Calculated properties

We ran r²SCAN on zeta-Ta4C3 (R-3m, No. 166) and found that its formation energy from the elements is -0.71 eV per atom.

When LaRuSi3 (I4mm, No. 107) is calculated with r²SCAN, the formation energy from the elements is -0.73 eV per atom.

When Na6Ca3U2O12 (C2, No. 5) is calculated with r²SCAN, the formation energy from the elements is -2.78 eV per atom.

When GaSiO3 (P21) is calculated with GGA-PBEsol, the formation energy from the elements is -2.28 eV per atom.

When ScIn (P4/mmm, No. 123) is calculated with r²SCAN, the formation energy from the elements is -0.56 eV per atom.

We ran r²SCAN on Rh3Ge5 (P21/c) and found that its formation energy from the elements is -0.36 eV per atom.

We ran r²SCAN on LaCdGa (P63/mmc, No. 194) and found that its formation energy from the elements is -0.57 eV per atom.

We ran r²SCAN on SrMg2Zn4 (Immm, No. 71) and found that its formation energy from the elements is -0.11 eV per atom.

When HfSiTe (P4/nmm) is calculated with optB86b-vdW, the formation energy from the elements is -0.72 eV per atom.

When Ni2Bi3 (R-3c, No. 167) is calculated with r²SCAN, the formation energy from the elements is 0.03 eV per atom.

We ran r2SCANh on Bi14WO24 (P1, No. 1) and found that its formation energy from the elements is -1.37 eV per atom.

We ran r²SCAN on IrGe (Pnma, No. 62) and found that its formation energy from the elements is -0.34 eV per atom. Experimentally, it has a formation enthalpy of -66.21 kJ/mol (direct synthesis calorimetry).

We ran vdW-DF-cx on TaGa3 (I4/mmm, No. 139) and found that its formation energy from the elements is -0.21 eV per atom.

We ran r²SCAN on Ca2VO3 (P-3m1, No. 164) and found that its formation energy from the elements is -2.89 eV per atom.

We ran r²SCAN on Mg3NiSi3 (C2/m, No. 12) and found that its formation energy from the elements is -0.22 eV per atom.

We ran r2SCAN+U on CaMoF6 (R-3, No. 148) and found that its formation energy from the elements is -3.31 eV per atom.

We ran r²SCAN on KSrBAs2O8 (Cc, No. 9) and found that its formation energy from the elements is -2.12 eV per atom.

We ran r²SCAN on potassium strontium vanadate (KSrVO4) (Pnma, No. 62) and found that its formation energy from the elements is -2.88 eV per atom.

When Na3MoN3 (Cc, No. 9) is calculated with r²SCAN, the formation energy from the elements is -0.55 eV per atom.

When MgZn2N2 (P-3m1) is calculated with optB86b-vdW, the formation energy from the elements is -0.31 eV per atom.

We ran r²SCAN on Na2Ba2In (P4/mbm, No. 127) and found that its formation energy from the elements is -0.10 eV per atom.

We ran r²SCAN on Mn2FeGa (Imm2, No. 44) and found that its formation energy from the elements is -0.12 eV per atom.

When Y2AsS (R-3m, No. 166) is calculated with r²SCAN, the formation energy from the elements is -2.07 eV per atom.

When CO2-III (Cmce) is calculated with rev-vdW-DF2, the formation energy from the elements is -1.36 eV per atom.

When pyrochlore cadmium pyroniobate is calculated with HSEsol, the formation energy from the elements is -2.24 eV per atom.

When Mn6Co6Ga3Ge (R3m, No. 160) is calculated with r²SCAN, the formation energy from the elements is -0.24 eV per atom.

We ran r²SCAN on Ta2Ga5 (P4/mbm, No. 127) and found that its formation energy from the elements is -0.22 eV per atom.

We ran r²SCAN on In2AlN3 (Cmc21, No. 36) and found that its formation energy from the elements is -0.60 eV per atom.

We ran r2SCAN+rVV10 on CaZn2P2 (P-3m1) and found that its formation energy from the elements is -0.84 eV per atom.

We ran r²SCAN on CaPd2Ga (P63/mmc, No. 194) and found that its formation energy from the elements is -0.76 eV per atom.

We ran r2SCAN+U on double perovskite strontium magnesium molybdate (I4/m, No. 87) and found that its formation energy from the elements is -2.87 eV per atom.

We ran r²SCAN on MgNb4O10 (P1, No. 1) and found that its formation energy from the elements is -2.85 eV per atom.